Simulation summary

With rev-vdW-DF2, we obtain for Ti2Zr2Hf3N7 (C2/m) an average DOS within approximately ±0.4 eV of the Fermi level of 0.396 states/eV per atom.
With revM11, we obtain for MoLi2OF5 (Cm) a theoretical energy separation between the highest filled and lowest empty states of 9.831 eV and a highest spin magnetic moment among all atomic sites of 0.946 Bohr magnetons.
With LDA, we obtain for ordered Mg0.5Zn0.5O (Pmma) a theoretical direct gap E_g,dir of 2.708 eV. When Mg0.5Zn0.5O (alloy, P63mc) is measured, the band gap is 4.5 eV (film).
With r2SCAN, we obtain for ordered Ta0.5Nb2.5W (I4/mmm) an a-axis lattice constant of 4.603 Å, a lattice parameter c of 13.14 Å, a crystal density of 12.08 g/cm³, an average nearest-neighbor distance of 2.807 Å and a closest atom–atom distance of 2.790 Å.